DFT results

CrTiV2(101) surface in Immm by r²SCAN -> surface energy 2.27 J/m²
CdOZr3 in Cmcm by r2SCAN, from the optical spectrum -> plasma energy of the free electrons 3.20 eV
AsSSn in P-1, temperature: 300, mass of: Sn, mass: 72.6 by Boltzmann equation in r2SCAN+rVV10, with Sn's mass set to 72.6 -> mean lattice thermal conductivity at 300 K by the Boltzmann equation in r2SCAN, with one element's mass changed 3.48 W/(m K), lattice thermal conductivity in its best direction at 300 K by the Boltzmann equation in r2SCAN, with one element's mass changed 6.55 W/(m K), lattice thermal conductivity in its worst direction at 300 K by the Boltzmann equation in r2SCAN, with one element's mass changed 1.24 W/(m K), ratio of the best direction's lattice thermal conductivity to the worst's at 300 K by the Boltzmann equation in r2SCAN, with one element's mass changed 5.27, mean lattice thermal conductivity with one isotope of each element at 300 K by the Boltzmann equation in r2SCAN, with one element's mass changed 3.50 W/(m K), mean width of the phonons, as a share of their frequency, at 300 K by the Boltzmann equation in r2SCAN, with one element's mass changed 1.79 %
F6OSr4 in P42/nmc by r²SCAN -> calculated band gap 4.37 eV
AlCuHg2Se4 in I-4 by HSE -> calculated band gap 0.88 eV
AlVO4 in P-1 by r2SCAN+U -> share of the heat-carrying phonons' scattering that is by four-phonon collisions at 300 K by the Boltzmann equation in r2SCAN+U 7.7 %
C2Ta2Zr in Immm by Eliashberg theory (on r2SCAN's linear response, with PBEsol's spin-orbit correction) -> Sommerfeld coefficient γ in r2SCAN, with any correction for spin-orbit coupling 4.35 mJ/(mol K²), superconducting temperature by anisotropic Eliashberg theory in r2SCAN, with any correction for spin-orbit coupling 0.0 K, electron-phonon coupling λ 0.32, superconducting temperature by isotropic Eliashberg theory 0.0 K, product of λ and the phonons' mean square energy in r2SCAN, with any correction for spin-orbit coupling 569 meV², logarithmic mean energy of the phonons that couple in r2SCAN, with any correction for spin-orbit coupling 25.3 meV
AgGa2NaO4 in I-4 by r²SCAN -> density 5.24 g/cm³, energy above competing phases 49 meV/atom, cohesive energy 4.32 eV/atom
NbW7 in P4/mmm by r²SCAN -> volume 16.1 Å³ per atom
Cl2I2Ta in Immm by strained cells' levels (r2SCAN, without spin-orbit coupling) -> holes' deformation potential 1.3 eV
La3PTe2 in C2/m by r2SCAN, for the best-conducting or the mean polarisation -> energy of the lowest plasmon for the best-conducting or the mean polarisation 1.54 eV
AlGeNa in P4/nmm by r²SCAN -> net magnetic moment 0.00 μB per atom
Dy6Si2Tl in Immm by r²SCAN -> bulk modulus 64 GPa
B4KRh6 in P6/mmm, at: M by r2SCAN, harmonic -> lowest optical phonon at Γ (negative if imaginary) by r2SCAN -70 cm⁻¹, highest phonon at Γ without the LO shift by r2SCAN 705 cm⁻¹, lowest phonon among the waves that double the cell (negative if imaginary) by r2SCAN -84 cm⁻¹, most imaginary phonon (negative, or 0 if there is none) by r2SCAN -84 cm⁻¹, top of the phonon spectrum by r2SCAN 705 cm⁻¹, lowest phonon at M (negative if imaginary) by r2SCAN -84 cm⁻¹
GdPdBi in F-43m by the Hubbard-I limit (on PBEsol, with multiplets scaled to measurement) -> f ion's valence in the Hubbard-I limit 3, energy to bring an electron from the filled bands into the f shell, in the Hubbard-I limit 4.9 eV
kappa-phase FeHf9W4 by r²SCAN -> bulk modulus 145 GPa
Cu3Li2 in P-1 by r²SCAN -> formation energy -0.02 eV per atom
AuGeNa in Pnma, spin-orbit: if heavy by Ziman's formula (on r2SCAN's electron-phonon coupling, with PBEsol's spin-orbit correction) -> rise of the phonon-limited resistivity with temperature at 300 K in r2SCAN, with any correction for spin-orbit coupling 0.346 % per K
Ba2CoO9Se3 in P-1 by r2SCAN+U -> largest atomic moment 2.60 μB, magnetisation 0.00 T, lead of parallel spins over the best other order -1 meV per magnetic atom
Ni6O7 in P1 by HSE (remark: the magnetic order is undecided) -> net magnetic moment 0.15 μB per atom
pre-perovskite lead titanate in I4/m by r²SCAN -> formation energy -2.54 eV per atom [expt.: PbTiO3 (P4mm): formation enthalpy -1191 kJ/mol (single crystal, 298 K, Knudsen effusion mass spectrometry with DSC heat capacities)]
V-phase AlSc2Si2 by r²SCAN -> resistivity at 300 K 26.8 μΩ cm
wurtzite CdTe in P63mc, (10-10) surface by r2SCAN+rVV10 -> surface energy 0.33 J/m²
clinopyroxene manganese metagermanate(010) surface by r2SCAN+U -> surface energy 0.80 J/m²
beta-NaFeO2-type cadmium germanium nitride by r2SCAN+rVV10 -> shear modulus 75 GPa, Young's modulus 195 GPa
Al2MnSi in P63/mmc by r²SCAN -> bulk modulus 132 GPa
Ti5CN4 in R-3m by r2SCAN+rVV10 -> net magnetic moment 0.00 μB per atom
Ru3Ta2Y in P4/mmm by r²SCAN -> largest atomic moment 0.25 μB, magnetisation 0.00 T, size of the spin polarisation at Fermi level 0.00 %, lead of parallel spins over the best other order -9 meV per magnetic atom
NaBeSb in P63/mmc by r²SCAN -> lattice thermal conductivity along a at 300 K by the Boltzmann equation in r2SCAN 9.35 W/(m K), lattice thermal conductivity along b at 300 K by the Boltzmann equation in r2SCAN 9.35 W/(m K), lattice thermal conductivity along c at 300 K by the Boltzmann equation in r2SCAN 1.43 W/(m K), free path beyond which half of the heat is carried at 300 K by the Boltzmann equation in r2SCAN 33.8 nm, mean lattice thermal conductivity with one isotope of each element at 300 K by the Boltzmann equation in r2SCAN 6.76 W/(m K), share of the heat-carrying phonons' scattering that is by four-phonon collisions at 300 K by the Boltzmann equation in r2SCAN 26.5 %
SiTe4Zn2 in I-42m by r2SCAN+rVV10 -> shear modulus 20 GPa, Young's modulus 52 GPa
C5Ta2Zr4 in C2/m by r²SCAN -> density 8.83 g/cm³, energy above competing phases -1 meV/atom, cohesive energy 7.90 eV/atom, states at Fermi level 0.25 per eV per atom
Ba2Bi2O2Te3 in C2/m, gap: HSE06, wavelength: 1550, thickness: 500 by r2SCAN with independent particles and HSE06's gap, at long wavelengths -> long-wave refractive index by independent particles 3.26, long-wave birefringence by independent particles 1.259